Calculated properties

revTPSS predicts that HFeO₂ (P-1, No. 2) has a magnetic moment of 0.0 Bohr magnetons per atom.
PBE+U gives Na₂Tl₃MnF₉ (Pmc2₁, No. 26) a magnetic moment of 0.2 Bohr magnetons per atom.
DFT (LDA) predicts that HfVN₂ (P4/mmm, No. 123) (-3.6% [100] uniaxial strain) (remark: not the ground state) has a magnetic moment of 0.0 Bohr magnetons per atom.
DFT (LDA) predicts that RbLaRu₂O₆ (P4/mmm, No. 123) has a magnetic moment of 0.0 Bohr magnetons per atom.
DFT-PBEsol gives MnFeGe₄ (I422, No. 97) a magnetic moment of 0.4 Bohr magnetons per atom.
DFT-PBEsol predicts that LiFeS₂ (P-3m1, No. 164) has a magnetic moment of 0.2 Bohr magnetons per atom.
DFT-PBEsol gives CoFe (P-3m1, No. 164) (under biaxial strain of -1% in the (10-10) plane) (remark: doubtful) a magnetic moment of 0.0 Bohr magnetons per atom. When unstrained CoFe (CuZn type, Pm-3m) is measured, the saturation moment per atom is 2.35 μB (0 K, ordered state).
DFT-r2SCAN gives Co3Pt (Pm-3m) (at 20 GPa) a magnetic moment of 1.5 Bohr magnetons per atom.
mBJ gives NaCrSe₂ (C2/m, No. 12) (at p = 3 GPa) (remark: not the ground state) a magnetic moment of 0.0 Bohr magnetons per atom. Measurements on NaCrSe2 (R-3m) at ambient pressure find a saturation moment per atom of 0.75 μB (single crystal, in a saturating field, 2 K, SQUID magnetometry).
PBE+D3(BJ) gives V3WS4Se4 (P-6m2) a magnetic moment of 0.2 Bohr magnetons per atom.
BLYP gives Co3Cu2 (P-3m1) a magnetic moment of 0.9 Bohr magnetons per atom.
DFT-PBEsol predicts that NbV₃O₈ (Pmmm, No. 47) (strained +3% in shear between [100] and [010]) has a magnetic moment of 0.3 Bohr magnetons per atom.
DFT-PBE gives CsCrP₂Se₇ (C2, No. 5) (at p = 1.5 GPa) a magnetic moment of 0.3 Bohr magnetons per atom.
DFT-r2SCAN gives WNb₂VO₈ (Pm, No. 6) (+3% [100] uniaxial strain) a magnetic moment of 0.2 Bohr magnetons per atom.
RPBE predicts that IrCoAgAl (F-43m, No. 216) has a magnetic moment of 0.4 Bohr magnetons per atom.
DFT-PBEsol predicts that GdAgAl₃ (I4mm, No. 107) has a magnetic moment of 1.4 Bohr magnetons per atom.
DFT-PBEsol gives BaMn2Sb2 (I4/mmm) (+1.2% uniaxial strain along [110]) (remark: not the ground state) a magnetic moment of 1.4 Bohr magnetons per atom.
DFT-r2SCAN gives KMnB₃O₆ (P-1, No. 2) a magnetic moment of 0.0 Bohr magnetons per atom.
DFT-PBE gives Pb₂TiTaO₆ (P4/mmm, No. 123) (+1.6% [110] uniaxial strain) (remark: doubtful) a magnetic moment of 0.1 Bohr magnetons per atom.
LDA (VWN) predicts that FeCoMnNi (Pmmm, No. 47) has a magnetic moment of 0.0 Bohr magnetons per atom. When FeCoMnNi (fcc, Fm-3m) is measured, the saturation moment per atom is 0.19 μB (as-cast, not at 0 K).
DFT-PBE gives MnCo₇ (P4/mmm, No. 123) (under biaxial strain of -1.2% in the (001) plane) a magnetic moment of 1.4 Bohr magnetons per atom.
HSEsol gives VIrS4 (P21/c) (at 5 GPa) a magnetic moment of 0.3 Bohr magnetons per atom.
DFT-PBE gives isoferroplatinum (FePt₃) (remark: not the ground state) a magnetic moment of 1.1 Bohr magnetons per atom. Measurements on FePt3 (disordered, Fm-3m) find a saturation moment per atom of 1 μB (disordered by plastic deformation, 24.9 at.% Fe).
DFT-PBEsol gives Pt₃Fe₅ (P4mm, No. 99) (at p = 12 GPa) a magnetic moment of 1.6 Bohr magnetons per atom.
DFT-r2SCAN predicts that ZnFeNiO₄ (Imma, No. 74) (under biaxial strain of +1% in the (100) plane) has a magnetic moment of 0.3 Bohr magnetons per atom.
PBE+U predicts that SrInCrO₄ (Pnma, No. 62) has a magnetic moment of 0.0 Bohr magnetons per atom.
DFT-PBEsol predicts that Be₄TiV (F-43m, No. 216) (under biaxial strain of +2.4% in the (110) plane) has a magnetic moment of 0.4 Bohr magnetons per atom.
PW91 gives MnFe₂ (Fmmm, No. 69) (strained +1.5% in shear between [001] and [100]) a magnetic moment of 1.8 Bohr magnetons per atom.
PW91 predicts that AgAuReCl₆ (R3, No. 146) has a magnetic moment of 0.3 Bohr magnetons per atom.
DFT (LDA) gives Fe3NiB2 (Fmm2) (-1% biaxial strain in the (001) plane) a magnetic moment of 0.7 Bohr magnetons per atom.
DFT-PBEsol gives CoAg (Cmmm, No. 65) a magnetic moment of 0.8 Bohr magnetons per atom.
DFT-r2SCAN gives SbCrNbO₆ (P321, No. 150) a magnetic moment of 0.4 Bohr magnetons per atom.